DFT results

compound  symmetry  system  method  result
EuBO<sub>3</sub>  P2<sub>1</sub>2<sub>1</sub>2<sub>1</sub>  -  the Hubbard-I limit (on PBEsol, with multiplets scaled to measurement)  valence of the lanthanide in the Hubbard-I limit 3; charge-transfer energy from the filled bands to the 4f shell 3.0 eV
Ga<sub>4</sub>ZnCuS<sub>8</sub>  P1  -  DFT-PBEsol  density 3.93 g/cm³; states at Fermi level 0.54 per eV per atom
Ba<sub>2</sub>H<sub>4</sub>B<sub>2</sub>O<sub>7</sub>  C2  -  r²SCAN+rVV10  magnetic moment 0.00 μB/atom
Li<sub>6</sub>SeS<sub>2</sub>  Immm  -  DFT-PBE  magnetic moment 0.00 μB/atom
TcKBr<sub>5</sub>  C2/m  -  r²SCAN+rVV10  density 4.29 g/cm³; energy above competing phases 109 meV/atom; cohesive energy 3.05 eV/atom; states at Fermi level 0.34 per eV per atom
MgH<sub>5</sub>B  P6<sub>1</sub>  -  DFT-r2SCAN  formation energy -0.23 eV/atom
Ni<sub>4</sub>ThP<sub>2</sub>  P4<sub>2</sub>/mnm  -  DFT-r2SCAN  volume 13.6 Å³/atom
Pd2I5Br  P-1  -  r²SCAN+rVV10  density 6.29 g/cm³; energy above competing phases 15 meV/atom; cohesive energy 2.42 eV/atom
Mg<sub>3</sub>Ba<sub>3</sub>Sb<sub>4</sub>  I-43d  -  r²SCAN+rVV10  density 5.07 g/cm³; energy above competing phases 228 meV/atom; cohesive energy 3.16 eV/atom
FeBa<sub>2</sub>O<sub>4</sub>  C2/m  -  DFT-r2SCAN  mass that the first step gives off as O2 2.0 %
RbCu2As4  I4/mmm  -  r²SCAN+rVV10  volume 22.3 Å³/atom
Mg<sub>2</sub>Pb<sub>6</sub>Ge<sub>11</sub>O<sub>30</sub>  P3  -  r²SCAN+rVV10  density 6.81 g/cm³
Fe<sub>2</sub>Mn<sub>2</sub>Ge  I4/mmm  double counting: fixed, kelvin: 600  PBEsol+DMFT at 600 K with a fixed double counting  magnetic ions' share of the states at the poorer edge of the gap by DMFT, taken as 0 if there is no gap or a wide band sets it 0.0 %
Gd3CuSiS7  P63  -  DFT-r2SCAN  largest atomic moment 6.98 μB; magnetisation 0.00 T; lead of parallel spins over the best other order -1 meV per magnetic atom
Co<sub>2</sub>CdF<sub>6</sub>  Immm  -  r²SCAN+rVV10  formation energy -2.31 eV/atom
Y2HgO2Cl4  P21  -  DFT-r2SCAN  bulk modulus 20 GPa